DFT results

DFT-HSE06 predicts that monoclinic CoSbS4 (C2/m, no. 12) (lattice parameters set to CoAsS4 values) has a calculated energy gap of 0.94 eV. MACE-MPA-0 (machine-learned potential) predicts that tetragonal ordered Ba0.25Sr0.75Te (P4/mmm, no. 123) has a stiffness matrix element C44 of 15.21 GPa, a Poisson's ratio (Voigt–Reuss–Hill average) of 0.238, a longitudinal sound velocity vl (polycrystalline) of 3.560 km s⁻¹, an aggregate shear-wave velocity VS of 2.089 km s⁻¹ and a Debye temperature from elastic wave velocities of 202.3 K. evGW0@r2SCAN predicts that In3GaAlN5 (R3m) (-3% biaxial strain in the (10-10) plane) has a calculated energy gap of 1.03 eV. AM05 predicts that monoclinic ordered Ga1.5Al0.5NAs (Cm, no. 8) has a DOS near EF (about ±0.2 eV) of 0.122 states/eV per atom. DFT-r2SCAN gives γ′-Ni3Al (under biaxial strain of +3.6% in the (110) plane, other dimensions fixed) a net spin moment of 0.23 Bohr magnetons per atom. As measured, unstrained Ni3Al (L12, Pm-3m) has a saturation moment per atom of 0.0575 μB. DFT-PBEsol gives monoclinic AgCuN2 (C2/m, no. 12) a formation energy of 1.12 eV atom⁻¹. HSE06+D3(BJ) predicts that monoclinic Bi6S2Se2Te5 (C2/m, no. 12) has a calculated direct gap Eg,dir of 1.004 eV. SG4 predicts that trigonal SrCaNBr (P-3m1, no. 164) has a hole eff. mass (directional harmonic avg.) of 3.799 mₑ, a GH of 32.85 GPa, an isotropic Young's modulus in the Voigt–Reuss–Hill (VRH) scheme of 81.91 GPa, a stiffness matrix element C11 of 104.4 GPa and a stiffness matrix element C12 of 34.72 GPa. DFT-PBEsol gives BeHgZn2S4 (I-42m) a calculated direct gap Eg,dir of 1.723 eV. WC predicts that trigonal InAl3N3As (P3m1, no. 156) (remark: doubtful: it includes the strain energy of another functional's geometry) has a formation energy of -0.57 eV atom⁻¹. DFT-r2SCAN gives cotunnite-type CaF2 a calculated direct gap Eg,dir of 8.669 eV. Experimentally, CaF2 (Fm-3m) has a smallest direct gap of 12.1 eV (far-UV reflectance). PET-MAD-S 1.6 (machine-learned potential) gives monoclinic YInF4 (C2/c, no. 15) a formation energy of -3.54 eV atom⁻¹.